Calculated properties

When CeZr2CN2 [C2/m] is calculated with PBEsol, the mean atomic volume is 13.3 Å³ per atom.

When In2V2O7 [Fd-3m] is calculated with HSE06, the mean atomic volume is 10.7 Å³ per atom.

We ran r2SCAN+U on Nb3Cu2Tl2 [P4/mmm] and found that its mean atomic volume is 19.3 Å³ per atom.

When Na2ZnNiO4 [P2/c] is calculated with r2SCAN+U, the mean atomic volume is 10.0 Å³ per atom.

When RhB [Pnma] is calculated with r2SCAN, the mean atomic volume is 9.7 Å³ per atom.

When Mo3MnSi8 [C2/m] is calculated with r2SCAN, the mean atomic volume is 13.0 Å³ per atom.

When Cd2Pd(BF4)2F6 [P-3] is calculated with r2SCAN+rVV10, the mean atomic volume is 12.0 Å³ per atom.

We ran HSE06 on In8Ga3AlAs12 [I-4] and found that its mean atomic volume is 26.5 Å³ per atom.

We ran r2SCAN on CaNi3Al2 [P4/nmm] and found that its mean atomic volume is 16.9 Å³ per atom.

When Gd7Cu16TaO32 [P1] is calculated with r2SCAN+U, the mean atomic volume is 11.2 Å³ per atom.

We ran r2SCAN on Dy2CF2 [P-3m1] and found that its mean atomic volume is 14.6 Å³ per atom.

We ran HSE06+D3 on P-phase NaNbO3 [Pbcm] and found that its mean atomic volume is 11.4 Å³ per atom. In experiments on it, the volume is 11.88 Å³/atom (diffraction).

When KYPd6Se8 [Pm-3] is calculated with r2SCAN, the mean atomic volume is 21.6 Å³ per atom.

We ran rev-vdW-DF2 on Ge3As2Te6 [P63mc] and found that its mean atomic volume is 27.8 Å³ per atom.

When Sn4SbTe2 [R-3m] is calculated with r2SCAN, the mean atomic volume is 34.3 Å³ per atom.

We ran r2SCAN on Tb2Ni2Al [Immm] and found that its mean atomic volume is 18.6 Å³ per atom.

We ran r2SCAN on CaMg3Te4 [R-3m] and found that its mean atomic volume is 27.8 Å³ per atom.

When CaSi4O9 [C2/m] is calculated with r2SCAN, the mean atomic volume is 13.0 Å³ per atom.

We ran r2SCAN on Ta3V14S32 [P3m1] and found that its mean atomic volume is 18.6 Å³ per atom.

When In8SiAs7HS31 [P1] (spin polarization neglected) is calculated with r2SCAN+rVV10, the mean atomic volume is 25.3 Å³ per atom.

When AlTa2N3 [P63/mmc] is calculated with r2SCAN, the mean atomic volume is 9.9 Å³ per atom.

When V2TcSi [F-43m] is calculated with PBEsol, the mean atomic volume is 12.8 Å³ per atom.

When Ti5TaC6 [C2/m] is calculated with r2SCAN, the mean atomic volume is 10.3 Å³ per atom.

When Sc3ZrC2SbHF [P63mc] is calculated with r2SCAN, the mean atomic volume is 14.4 Å³ per atom.